{"formula": "Ag4BC", "sg": "P4/mmm, no. 123", "xc": "r2SCAN", "ΔHf [eV atom⁻¹]": 1.1}
{"formula": "La4Co3IrGe4", "sg": "I-42m, no. 121", "xc": "r2SCAN", "net magnetization [Bohr magnetons per atom]": 0.2}
{"formula": "GaAlB3N5", "sg": "R3m, no. 160", "case": "at p = 20 GPa", "xc": "PBEsol", "volume per atom [A^3/atom]": 7}
{"formula": "Mn3Pt", "sg": "P63/mmc, no. 194", "xc": "HSE06", "calculated band-gap energy [eV]": 0.0, "experimental value": "Mn3Pt (cubic L1_2, Pm-3m): band gap = 0 eV (metallic, no gap)"}
{"formula": "SnGeCO6", "sg": "P312", "xc": "PBEsol", "remark": "without LO-TO splitting", "highest Γ-point phonon frequency [cm-1]": 816}
{"formula": "Ta2Mo3C2N3", "sg": "P-6m2, no. 187", "xc": "vdW-DF-cx", "DOS within ~0.2 eV of EF [states/eV per atom]": 0.289}
{"formula": "KNa2H3F6", "sg": "C2/m, no. 12", "xc": "PBEsol", "CBM effective mass [m_e]": 0.62}
{"formula": "BaAs3", "sg": "C2/m, no. 12", "case": "+0.8% biaxial strain parallel to (001)", "xc": "PBEsol", "remark": "without LO-TO splitting", "highest Γ-point phonon frequency [cm-1]": 240}
{"formula": "AlBiS2", "sg": "P2/c, no. 13", "xc": "PBEsol", "volume per atom [A^3/atom]": 22}
{"formula": "aluminium orthophosphate", "sg": "P21, no. 4", "case": "+1.2% biaxial strain parallel to (001)", "xc": "r2SCAN+D3(BJ)-ATM", "volume per atom [A^3/atom]": 15, "experimental value": "unstrained AlPO4 (P3221): volume = 12.88 Å³/atom (298 K, diffraction)"}
{"formula": "LuSeF", "sg": "Cmcm, no. 63", "xc": "LDA", "remark": "doubtful: it includes the strain energy of another functional's geometry", "ΔHf [eV atom⁻¹]": -2.9}
{"formula": "ordered Hf0.5Zr0.5S2", "sg": "P2/m, no. 10", "xc": "vdW-DF-cx", "calculated smallest direct gap [eV]": 1.059}
{"formula": "TaRuBi", "sg": "F-43m, no. 216", "xc": "DSH", "calculated smallest direct gap [eV]": 1.504}
{"formula": "ZnGe", "sg": "Cm", "xc": "r2SCAN", "remark": "doubtful", "average vF [10⁵ m/s]": 6.559}
{"formula": "Ni6Ge2Si", "sg": "P-62m", "xc": "PBEsol", "lowest optical phonon frequency at Γ (imaginary shown as negative) [cm-1]": 115.5, "phonon-limited basal-plane resistivity at 300 K [micro-ohm cm]": 19.04, "phonon-induced electrical resistivity in the c direction at 300 K [micro-ohm cm]": 13.21, "λep": 0.230, "300 K electron mean free path [nm]": 9.889}
{"formula": "Mn2CoSn", "sg": "F-43m, no. 216", "case": "+2% biaxial strain parallel to (111), zero out-of-plane strain", "xc": "MACE-MPA-0 (machine-learned potential)", "lowest optical phonon frequency at Γ (imaginary shown as negative) [cm-1]": 134.4}
{"formula": "Ba2Cd2As2O", "sg": "I4/mmm, no. 139", "xc": "r2SCAN", "elastic stiffness constant C33 [GPa]": 75.96, "elastic stiffness constant C44 [GPa]": 15.25, "Poisson's ratio (Hill)": 0.281, "longitudinal sound speed in the polycrystalline material [km s⁻¹]": 3.614, "S-wave velocity of the polycrystalline material [km s⁻¹]": 1.993, "ΘD (elastic) [K]": 223.7}
{"formula": "ordered Cd0.5Hg0.5S0.5Te0.5", "sg": "Cm, no. 8", "xc": "r2SCAN", "shortest S–neighbor distance in the first coordination shell [Å]": 2.530, "longest S bond length in the first coordination shell [Å]": 2.635}
{"formula": "ordered Mg0.5Hg0.5Te", "sg": "P3m1, no. 156", "case": "at p = 4 GPa", "xc": "r2SCAN", "volume per atom [A^3/atom]": 32}
{"formula": "ordered CeCoSi2.5Ge0.5", "sg": "Amm2, no. 38", "xc": "SevenNet-l3i5 (machine-learned potential)", "S-wave velocity of the polycrystalline material [km s⁻¹]": 2.699, "ΘD (elastic) [K]": 355.3}
{"formula": "Ti2PtPdGa2", "sg": "P-6m2, no. 187", "case": "at p = 8 GPa", "xc": "PET-MAD-S 1.6 (machine-learned potential)", "lowest optical phonon frequency at Γ (imaginary shown as negative) [cm-1]": 74.75}
{"formula": "K2LiAlH6", "sg": "Fm-3m", "case": "-0.8% biaxial strain in the (001) plane", "xc": "r2SCAN+D3(BJ)-ATM", "strain energy per atom [meV/atom]": 0.285, "average in-plane normal stress (+ tensile, − compressive) [GPa]": -0.506}
{"formula": "Ag2VPO6", "sg": "C2/m, no. 12", "case": "at p = 2 GPa", "xc": "HSE06", "calculated smallest direct gap [eV]": 3.312}
{"formula": "LiZrIrPb", "sg": "F-43m, no. 216", "case": "in the unit cell of LiZrIrSn", "xc": "r2SCAN", "mean NN distance [Å]": 2.796, "⟨d⟩ from the Pb site to its 8 NNs [Å]": 2.796}
{"formula": "Sn7PbO12", "sg": "P1, no. 1", "xc": "PBEsol", "harmonic mean of the directional hole effective masses [m_e]": 1.362, "modulus of rigidity (Hill average) [GPa]": 45.00, "E_VRH [GPa]": 116.2, "maximum zone-centre vibrational frequency of the computational cell [cm-1]": 614.4, "enthalpy of mixing ΔH_mix from the P21/c end members Pb2O3 and Sn2O3 [meV/atom]": 60.03, "Poisson's ratio (Hill)": 0.291}
{"formula": "ordered Hg0.8Cd0.2Se0.4Te0.6", "sg": "Imm2, no. 44", "case": "+1% biaxial strain parallel to (010)", "xc": "r2SCAN", "volume per atom [A^3/atom]": 33}
{"formula": "HgAl2Se2Te2", "sg": "C2, no. 5", "xc": "r2SCAN", "ΔHf [eV atom⁻¹]": -0.6}
{"formula": "Nb2MoZn", "sg": "P4/mmm, no. 123", "xc": "BEEF-vdW", "remark": "doubtful", "average vF [10⁵ m/s]": 3.866}
{"formula": "SiBr4", "sg": "I-42m", "xc": "HSE06+D3", "lowest optical phonon frequency at Γ (imaginary shown as negative) [cm-1]": 28.86}
{"formula": "IrCu7", "sg": "Fm-3m, no. 225", "xc": "WC", "DOS within ~0.2 eV of EF [states/eV per atom]": 0.472}
{"formula": "AsNO", "sg": "Cc, no. 9", "xc": "HSE06", "crystallographic density Dx [g/cm^3]": 3.829, "mean NN distance [Å]": 1.726, "lattice constant a [Å]": 7.047, "length of lattice vector b [Å]": 7.082, "cell length c [Å]": 4.929, "β (conventional cell) [degrees]": 132.3}
{"formula": "La2OTeS", "sg": "Ima2, no. 46", "xc": "PBEsol", "calculated band-gap energy [eV]": 0.5}